{"compound": "tetragonal La2ZnO4", "space_group": "P42/ncm, No. 138", "method": "DFT (r2SCAN)", "computed E_g [eV]": 1.93}
{"compound": "orthorhombic LiPd2Ag3", "space_group": "Cmmm, No. 65", "method": "phonons alone in r²SCAN, at 300 K", "electron mean free path λ at room temperature (r2SCAN, with any SOC correction) [nm]": 39.0, "r2SCAN electron-phonon resistivity at room temperature, SOC-corrected where applicable [micro-ohm cm]": 3.49}
{"compound": "Cu2CdGeSeS3", "space_group": "Cm", "method": "hybrid DFT (HSE06)", "formation energy [eV atom⁻¹]": -0.52}
{"compound": "ZrNbCu", "space_group": "P4/nmm", "method": "phonons alone in r²SCAN, at 300 K", "electron mean free path λ at room temperature (r2SCAN, with any SOC correction) [nm]": 3.3, "r2SCAN electron-phonon resistivity at room temperature, SOC-corrected where applicable [micro-ohm cm]": 29.79}
{"compound": "tetragonal LuCu2", "space_group": "I4/mmm, No. 139", "method": "DFT (r2SCAN)", "formation energy [eV atom⁻¹]": -0.20}
{"compound": "rhombohedral BiAs (bismuth arsenide)", "space_group": "R3m, No. 160", "method": "r²SCAN+rVV10", "bulk modulus [GPa]": 46}
{"compound": "cubic Ca6HfO8", "space_group": "Fm-3m, No. 225", "method": "DFT (r2SCAN)", "aa component of the lattice thermal conductivity tensor at room temperature (BTE with r2SCAN force constants) [W/(m K)]": 7.53, "r2SCAN lattice thermal conductivity κ_L in the b direction at room temperature from the phonon Boltzmann equation [W/(m K)]": 7.53, "r2SCAN BTE lattice thermal conductivity along c at room temperature [W/(m K)]": 7.53, "cutoff MFP giving half of the total lattice thermal conductivity at room temperature by the BTE with the r2SCAN meta-GGA [nm]": 52.8, "Tr(κ_L)/3 of the isotopically pure material at room temperature (BTE, r2SCAN functional) [W/(m K)]": 7.59, "4ph scattering rate Γ_4ph normalised by the total rate for heat-carrying modes at room temperature (BTE with r2SCAN force constants) [%]": 4.2}
{"compound": "tetragonal Rb2HgSnTe4", "space_group": "I-42m, No. 121", "method": "strained cells' levels (r²SCAN, without spin-orbit coupling)", "CBM deformation potential E_def [eV]": 1.7}
{"compound": "orthorhombic In2AlN3", "space_group": "Cmc21, No. 36", "method": "HSEsol", "formation energy [eV atom⁻¹]": -0.54}
{"compound": "orthorhombic Mg2GaAsN4", "space_group": "Pmn21, No. 31", "method": "DFT (r2SCAN)", "aa component of the lattice thermal conductivity tensor at room temperature (BTE with r2SCAN force constants) [W/(m K)]": 66.70, "r2SCAN lattice thermal conductivity κ_L in the b direction at room temperature from the phonon Boltzmann equation [W/(m K)]": 45.63, "r2SCAN BTE lattice thermal conductivity along c at room temperature [W/(m K)]": 65.03, "cutoff MFP giving half of the total lattice thermal conductivity at room temperature by the BTE with the r2SCAN meta-GGA [nm]": 280.6, "Tr(κ_L)/3 of the isotopically pure material at room temperature (BTE, r2SCAN functional) [W/(m K)]": 61.29, "4ph scattering rate Γ_4ph normalised by the total rate for heat-carrying modes at room temperature (BTE with r2SCAN force constants) [%]": 2.2}
{"compound": "tetragonal Fe3Ir", "space_group": "P4/mmm, No. 123", "method": "DFT (r2SCAN)", "bulk modulus [GPa]": 218}
{"compound": "hexagonal SmCuAl", "space_group": "P-62m, No. 189", "method": "DFT (r2SCAN)", "bulk modulus [GPa]": 82}
{"compound": "Cd2Sn2SbP3", "space_group": "C2", "method": "DFT (r2SCAN)", "magnetization M [μ_B/atom]": 0.00}
{"compound": "Nb3Al2", "space_group": "P4/mbm", "system": "(310) surface", "method": "DFT (r2SCAN)", "specific surface energy [J m⁻²]": 2.37}
{"compound": "hexagonal Ba3Ti3O6(BO3)2", "space_group": "P-62m, No. 189", "method": "DD-r²SCANH with spin-orbit coupling", "DD-r²SCANH E_g(min. direct) − E_g(fundamental) [eV]": 0.44}
{"compound": "3R-niobium diselenide", "method": "r²SCAN+rVV10", "cell volume per atom [Å³ per atom]": 22.6, "lab value": "volume = 21.62 Å³/atom (diffraction)"}
{"compound": "SrNb2O4", "space_group": "Pbcm", "method": "DD-r²SCANH with spin-orbit coupling", "DD-r²SCANH E_g(min. direct) − E_g(fundamental) [eV]": 0.32}
{"compound": "Ga4As3P", "space_group": "P-43m", "system": "(100) surface", "method": "r²SCAN+rVV10", "specific surface energy [J m⁻²]": 1.24}
{"compound": "orthorhombic Pd2Al", "space_group": "Pnma, No. 62", "method": "phonons alone in r²SCAN, at 300 K", "electron mean free path λ at room temperature (r2SCAN, with any SOC correction) [nm]": 10.7, "resistivity due to electron-phonon scattering at room temperature [micro-ohm cm]": 13.05}
{"compound": "wurtzite-stannite copper zinc germanium sulfide", "system": "temperature: 300, mass of: Ge, mass: 28.1", "method": "Boltzmann equation in r²SCAN, with Ge's mass set to 28.1", "share of κ_lat due to interband phonon tunnelling at room temperature (r2SCAN, Boltzmann equation, mass substitution on one element) [%]": 2.04, "four-phonon contribution to the total scattering rate of heat-carrying phonons at room temperature with one element's mass modified (BTE, r2SCAN) [%]": 12.6, "mean free path above which phonons carry half of the heat at room temperature (Boltzmann transport equation, r²SCAN, altered mass for one element) [nm]": 212.3, "BTE-calculated LTC along the a axis at room temperature using r2SCAN with one element assigned a different mass [W/(m K)]": 8.22, "phonon thermal conductivity along the b axis at room temperature from r²SCAN Boltzmann transport calculations with the mass of one atomic species modified [W/(m K)]": 7.23, "phonon thermal conductivity in the c direction at room temperature from the BTE with r2SCAN force constants and one element assigned a different mass [W/(m K)]": 8.95}
{"compound": "monoclinic ScAl3N4", "space_group": "Cm, No. 8", "method": "r²SCAN, from the elastic constants", "polycrystalline P-wave velocity V_P [km s⁻¹]": 9.60, "S-wave velocity V_S of the polycrystalline aggregate [km s⁻¹]": 5.20, "Debye characteristic temperature from elastic data [K]": 767}
{"compound": "rhombohedral Mn4RhS8", "space_group": "R3m, No. 160", "system": "temperature: 300", "method": "Boltzmann equation in r²SCAN", "mean phonon Γ/ω at room temperature (r2SCAN BTE) [%]": 1.39, "relative coherence contribution to the lattice thermal conductivity at room temperature (BTE, r2SCAN) [%]": 3.55}
{"compound": "monoclinic Zr4Ta2C5", "space_group": "C2/m, No. 12", "method": "DFT (r2SCAN)", "modulus of rigidity (G) [GPa]": 157, "E [GPa]": 381}
{"compound": "monoclinic Mg4Ta2O9", "space_group": "P21/c, No. 14", "method": "hybrid DFT (HSE06)", "computed E_g [eV]": 5.72}